- SnGeBi4Te8, 2D sheet, +3.6% biaxial strain in its plane: DFT-r2SCAN (remark: doubtful) reciprocal of the direction-averaged inverse hole effective mass 0.803 m_e
- Al3RhTi2 in Pmm2: DFT (LDA) (remark: doubtful: it includes the strain energy of another functional's geometry) enthalpy of formation -0.55 eV/atom
- rock-salt ZrN in Fm-3m, +2% uniaxial strain along [001]: DFT-PBE atomic volume 12.3 Å³/atom; vs measured: unstrained ZrN (Fm-3m): volume = 11.99 Å³/atom (diffraction)
- beta-trisilicon tetranitride, +1% uniaxial strain along [0001]: DFT-PBEsol lowest zone-center optical phonon frequency (negative if imaginary) 172.0 1/cm, mean clamped-ion dielectric constant 4.319; vs measured: unstrained Si3N4 (P63/m): electronic permittivity = 4
- MoZrN2 in P-6m2: DFT-PBEsol electronic density of states near the Fermi level (within about 0.2 eV) 0.543 states/eV per atom, average band velocity magnitude at E_F 2.469 10⁵ m/s
- zinc-blende AlP in F-43m, +1.6% biaxial strain in the (110) plane, other dimensions held: DFT-PBE (remark: doubtful) electron effective mass 0.34 m_e
- BiGaFe3Cr3 in Pm, -1.5% uniaxial strain along [100]: DFT-PBEsol (remark: doubtful) total magnetic moment per atom 0.78 μB per atom
- La2TiAlSe6 in P4/mmm: MACE-MPA-0 (machine-learned potential) enthalpy of formation -1.24 eV/atom
- Ni2Co3Si10 in R-3m: DFT-PBE enthalpy of formation -0.44 eV/atom
- ZnHgSeTe in P3m1: Stillinger-Weber (force field) bulk modulus K 53 GPa
- face-centered cubic elemental ruthenium: GFN1-xTB (tight binding) Hill-averaged shear modulus G_H 150.7 GPa, modulus of elasticity (Hill average) 366.2 GPa, elastic constant C11 346.9 GPa, elastic constant C12 147.6 GPa, elastic constant C44 199.0 GPa, polycrystalline Poisson's ratio ν (Hill average) 0.215; vs measured: Ru (P63/mmc): shear modulus = 190.9 GPa (single crystal, 295 K), Young's modulus = 430 GPa; Ru (hcp, P63/mmc): Poisson's ratio = 0.25 (298 K, annealed)
- Cd6SSe2Te3 in C2/m: DFT (LDA) atomic volume 23.8 Å³/atom